{"formula": "α-tungsten monoboride", "sg": "No. 141", "case": "-1% axial strain in the [110] direction", "measured": "unstrained WB (I41/amd): volume 10.27 Å³/atom (diffraction)", "xc": "SevenNet-0 (machine-learned potential)", "average volume per atom [Å^3/atom]": 11}
{"formula": "InGaNSb", "sg": "P3m1", "xc": "DFT (PBE)", "average volume per atom [Å^3/atom]": 22}
{"formula": "Hf3ZrO8", "sg": "I-42m", "case": "+3% uniaxial strain along [001]", "xc": "PET-MAD-S 1.6 (machine-learned potential)", "average volume per atom [Å^3/atom]": 11}
{"formula": "indium oxide bromide", "sg": "No. 59", "xc": "PBE+D3(BJ)", "average volume per atom [Å^3/atom]": 22}
{"formula": "Ir2 O8 Ru1 Ta1", "sg": "No. 35", "xc": "DFT (PBEsol)", "average volume per atom [Å^3/atom]": 11}
{"formula": "Co4 Ni1 Si10", "sg": "No. 12", "case": "-2.4% axial strain in the [010] direction", "xc": "optB88-vdW", "average volume per atom [Å^3/atom]": 13}
{"formula": "Ga3 O6 Sc1", "sg": "No. 164", "xc": "DFT (PBEsol)", "average volume per atom [Å^3/atom]": 11}
{"formula": "SiCoGe", "sg": "P-62m", "xc": "PET-OMat-S (machine-learned potential)", "average volume per atom [Å^3/atom]": 14}
{"formula": "ordered MgBr0.5Cl1.5", "sg": "No. 8", "xc": "PBE+D3(BJ)", "average volume per atom [Å^3/atom]": 23}
{"formula": "silver indium disulfide", "sg": "No. 160", "measured": "AgInS2 (R-3m): volume 19.76 Å³/atom (diffraction)", "xc": "DFT (PBEsol)", "average volume per atom [Å^3/atom]": 21}
{"formula": "Ga2 In1 N4 Y1", "sg": "No. 82", "xc": "SCAN", "average volume per atom [Å^3/atom]": 14}
{"formula": "Ir6 Mo1 Nb1", "sg": "No. 187", "xc": "DFT (PBEsol)", "average volume per atom [Å^3/atom]": 14}
{"formula": "delafossite LaCuO2", "measured": "volume 18.10 Å³/atom (diffraction)", "xc": "DFT-LDA", "average volume per atom [Å^3/atom]": 18}
{"formula": "C8 Ta7 Zr1", "sg": "No. 139", "case": "(001) plane strained biaxially by -2.4%", "xc": "DFT (PBEsol)", "average volume per atom [Å^3/atom]": 11}
{"formula": "InGaAsSb", "sg": "R3m", "case": "-2% uniaxial strain along [0001]", "xc": "PET-OMat-S (machine-learned potential)", "average volume per atom [Å^3/atom]": 30}
{"formula": "Nb", "sg": "Fm-3m", "measured": "Nb (Im-3m): volume 17.98 Å³/atom (diffraction)", "xc": "DFT (PBEsol)", "average volume per atom [Å^3/atom]": 18}
{"formula": "ordered Ge0.75Si0.25O2", "sg": "No. 3", "case": "(001) plane strained biaxially by +1%", "xc": "PET-OMat-S (machine-learned potential)", "average volume per atom [Å^3/atom]": 9}
{"formula": "wurtzite CdS", "sg": "P63mc", "measured": "volume 25.12 Å³/atom (diffraction)", "xc": "r2SCAN+D3(BJ)", "average volume per atom [Å^3/atom]": 25}
{"formula": "Sr2FeTaO6", "sg": "P4/mmm", "case": "+1.6% uniaxial strain along [100]", "measured": "unstrained Sr2FeTaO6 (P21/c): volume 12.57 Å³/atom (diffraction)", "xc": "DFT (PBEsol)", "remark": "doubtful", "average volume per atom [Å^3/atom]": 12}
{"formula": "Al1 Cu3", "sg": "No. 25", "xc": "EAM (force field)", "remark": "doubtful: it relaxed to a cell whose proportions differ from the given one's by over 8%", "average volume per atom [Å^3/atom]": 13}
{"formula": "HfTiO4", "sg": "Pmmn", "xc": "optB88-vdW", "average volume per atom [Å^3/atom]": 11}
{"formula": "Ag1 Cu2 Ir1", "sg": "No. 25", "xc": "DFT (PBEsol)", "average volume per atom [Å^3/atom]": 14}
{"formula": "Ca2 O6 Ta1 Ti1", "sg": "No. 123", "xc": "DFT (PBEsol)", "average volume per atom [Å^3/atom]": 12}
{"formula": "wurtzite indium monoantimonide", "case": "(10-10) plane strained biaxially by -1%", "measured": "unstrained InSb (F-43m): volume 33.85 Å³/atom (diffraction)", "xc": "PET-MAD-S 1.6 (machine-learned potential)", "average volume per atom [Å^3/atom]": 35}
{"formula": "Cd1 Pb1 Se1 Te1", "sg": "No. 160", "case": "+0.8% axial strain in the [0001] direction", "xc": "revTPSS", "average volume per atom [Å^3/atom]": 28}
{"formula": "B3 Ca1 Cr1 O7", "sg": "No. 67", "xc": "PBE+U", "average volume per atom [Å^3/atom]": 9}
{"formula": "ordered Si0.25Ge0.75", "sg": "No. 187", "case": "-1% axial strain in the [1-100] direction", "xc": "DFT (PBEsol)", "average volume per atom [Å^3/atom]": 22}
{"formula": "As1 Sb3 Se3", "sg": "No. 160", "case": "+1.2% axial strain in the [1-100] direction", "xc": "DFT-LDA", "average volume per atom [Å^3/atom]": 28}
{"formula": "samarium(II) telluride", "sg": "No. 225", "xc": "PET-OMat-S (machine-learned potential)", "average volume per atom [Å^3/atom]": 31}
{"formula": "Ag1 Al3", "sg": "No. 139", "xc": "DFT (PBEsol)", "average volume per atom [Å^3/atom]": 16}
{"formula": "CoFe", "sg": "Cmmm", "measured": "CoFe (Pm-3m): volume 11.66 Å³/atom (diffraction)", "xc": "MACE-MPA-0 (machine-learned potential)", "average volume per atom [Å^3/atom]": 12}
{"formula": "NiAs-type CrSb", "sg": "P63/mmc", "case": "-1% uniaxial strain along [11-20]", "measured": "unstrained CrSb (P63/mmc): volume 19.88 Å³/atom (diffraction)", "xc": "DFT (PBE)", "average volume per atom [Å^3/atom]": 21}